Li9Al4 (P-1); PET-MAD-S 1.6 (machine-learned potential); V/N: 17 A^3/atom [measured: Li9Al4 (C2/m): volume 17.14 Å³/atom (diffraction)]
Ge4STeSe2 (Pm); rVV10; V/N: 26 A^3/atom